Cd2Ge2AsP3 in C2 was studied in GW (G0W0 from r²SCAN), where its calculated smallest direct band-gap energy Eg,dir equals 1.33 eV, its VBM quasiparticle weight Z equals 0.76, its quasiparticle weight at the conduction band minimum equals 0.78, its calculated fundamental gap including spin–orbit effects equals 1.32 eV and its calculated minimum direct band gap with spin-orbit coupling equals 1.32 eV.

C₁₇H₁₄O in No. 2 was studied in r²SCAN+rVV10, where its calculated smallest direct band-gap energy Eg,dir equals 1.96 eV.

CrNa₃Rb₃Br₈ in No. 12 was studied in r²SCAN+U+rVV10, where its calculated smallest direct band-gap energy Eg,dir equals 1.49 eV.

Within HSE06, SrRb₂Br₄ in No. 55 is found to have a calculated smallest direct band-gap energy Eg,dir of 5.46 eV, a calculated fundamental gap including spin–orbit effects of 5.33 eV and a calculated minimum direct band gap with spin-orbit coupling of 5.33 eV.

Within HSE06, K3Cr2VSe6 in C2/m is found to have a calculated smallest direct band-gap energy Eg,dir of 1.56 eV.

Cs2SnBr2F4 in I4/mmm was studied in r²SCAN+rVV10, where its calculated smallest direct band-gap energy Eg,dir equals 4.03 eV and its calculated fundamental gap including spin–orbit effects equals 3.92 eV.

Cs2RuBr6 in I4/mmm was studied in HSE06, where its calculated smallest direct band-gap energy Eg,dir equals 1.71 eV.

Within HSE06, C12H23NO4 in Cc is found to have a calculated smallest direct band-gap energy Eg,dir of 6.73 eV and a calculated fundamental gap including spin–orbit effects of 6.72 eV.

Within HSE06, Cs₂HBr in No. 160 is found to have a calculated smallest direct band-gap energy Eg,dir of 4.02 eV and a calculated fundamental gap including spin–orbit effects of 3.96 eV.

CdFr₂Te₂ in No. 72 was studied in r²SCAN+rVV10, where its calculated smallest direct band-gap energy Eg,dir equals 2.16 eV, its calculated fundamental gap including spin–orbit effects equals 1.90 eV and its calculated minimum direct band gap with spin-orbit coupling equals 1.92 eV.

RbLuSe₂O₈ in No. 147 was studied in HSE06, where its calculated smallest direct band-gap energy Eg,dir equals 6.12 eV and its calculated fundamental gap including spin–orbit effects equals 6.05 eV.

C34H26Co2N8O10 in P-1 was studied in r²SCAN+rVV10, where its calculated smallest direct band-gap energy Eg,dir equals 2.31 eV.

Within HSE06, C₃₀H₃₀Dy₂N₂O₁₆ in No. 2 (remark: 4f levels left out) is found to have a calculated smallest direct band-gap energy Eg,dir of 4.41 eV.

YAB (YAl3(BO3)4) in R32 was studied in GW (G0W0 from r²SCAN), where its calculated smallest direct band-gap energy Eg,dir equals 8.95 eV, its VBM quasiparticle weight Z equals 0.81, its quasiparticle weight at the conduction band minimum equals 0.85, its calculated fundamental gap including spin–orbit effects equals 8.91 eV and its calculated minimum direct band gap with spin-orbit coupling equals 8.94 eV. Experiment gives YAl3(BO3)4 (R32) an optical gap of 7.5 eV (ultraviolet transmission cutoff).

Within HSE06, FeSrGe in No. 129 is found to have a calculated smallest direct band-gap energy Eg,dir of 0.44 eV.

Within HSE06, Sr₂SiF₈ in No. 12 is found to have a calculated smallest direct band-gap energy Eg,dir of 8.94 eV and a calculated fundamental gap including spin–orbit effects of 8.94 eV.

Ta₂Ba₂TeO₁₀ in No. 61 was studied in HSE06, where its calculated smallest direct band-gap energy Eg,dir equals 5.05 eV, its calculated fundamental gap including spin–orbit effects equals 5.03 eV and its calculated minimum direct band gap with spin-orbit coupling equals 5.05 eV.

Pa₂NaKO₆ in No. 146 was studied in HSE06, where its calculated smallest direct band-gap energy Eg,dir equals 5.05 eV, its calculated fundamental gap including spin–orbit effects equals 4.37 eV and its calculated minimum direct band gap with spin-orbit coupling equals 4.37 eV.

Within HSE06, GaZn₃TlO₆ in No. 160 is found to have a calculated smallest direct band-gap energy Eg,dir of 2.03 eV, a calculated fundamental gap including spin–orbit effects of 2.00 eV and a calculated minimum direct band gap with spin-orbit coupling of 2.00 eV.

Within HSE06, PaYCa₂Sb₄ in No. 10 is found to have a calculated smallest direct band-gap energy Eg,dir of 0.41 eV, a calculated fundamental gap including spin–orbit effects of 0.27 eV and a calculated minimum direct band gap with spin-orbit coupling of 0.27 eV.

Within HSE06, AlScMnS₄ in No. 74 is found to have a calculated smallest direct band-gap energy Eg,dir of 1.28 eV.

ordered Mg₀.₅Hg₀.₅O in No. 15 was studied in GW (G0W0 from r²SCAN), where its calculated smallest direct band-gap energy Eg,dir equals 4.01 eV, its VBM quasiparticle weight Z equals 0.77, its quasiparticle weight at the conduction band minimum equals 0.80, its calculated fundamental gap including spin–orbit effects equals 3.68 eV and its calculated minimum direct band gap with spin-orbit coupling equals 3.94 eV.

Within r²SCAN+rVV10, GaLaSe₃ in No. 12 is found to have a calculated smallest direct band-gap energy Eg,dir of 1.58 eV.

Within HSE06, VSrNa₂Cl₆ in No. 146 is found to have a calculated smallest direct band-gap energy Eg,dir of 4.44 eV.

Within HSE06, TlK₂CsBr₄ in No. 10 is found to have a calculated smallest direct band-gap energy Eg,dir of 4.71 eV, a calculated fundamental gap including spin–orbit effects of 4.34 eV and a calculated minimum direct band gap with spin-orbit coupling of 4.45 eV.

BaB₅O₇F₃ in No. 36 was studied in HSE06, where its calculated smallest direct band-gap energy Eg,dir equals 8.48 eV and its calculated fundamental gap including spin–orbit effects equals 8.48 eV.

Within HSE06, Cs₂TeI₆ in No. 225 is found to have a calculated smallest direct band-gap energy Eg,dir of 2.13 eV, a calculated fundamental gap including spin–orbit effects of 1.57 eV and a calculated minimum direct band gap with spin-orbit coupling of 1.84 eV. Measurements on it find a band gap of 1.5 eV (powder, 300 K, UV-vis absorption).

PbCrPa2O8 in Cmmm was studied in r²SCAN, where its calculated smallest direct band-gap energy Eg,dir equals 0.24 eV and its calculated fundamental gap including spin–orbit effects equals 0.10 eV.

Within HSE06, NbGaPbO₅ in No. 15 is found to have a calculated smallest direct band-gap energy Eg,dir of 3.42 eV, a calculated fundamental gap including spin–orbit effects of 3.39 eV and a calculated minimum direct band gap with spin-orbit coupling of 3.39 eV.

PuPmNa₂Te₄ in No. 10 was studied in HSE06 (remark: 4f levels left out), where its calculated smallest direct band-gap energy Eg,dir equals 1.74 eV.

Within HSE06, AuAgBr₂ in No. 12 is found to have a calculated smallest direct band-gap energy Eg,dir of 2.95 eV, a calculated fundamental gap including spin–orbit effects of 2.61 eV and a calculated minimum direct band gap with spin-orbit coupling of 2.81 eV.

Within r²SCAN+rVV10, HgLaRbS₃ in No. 63 is found to have a calculated smallest direct band-gap energy Eg,dir of 2.16 eV and a calculated fundamental gap including spin–orbit effects of 2.14 eV.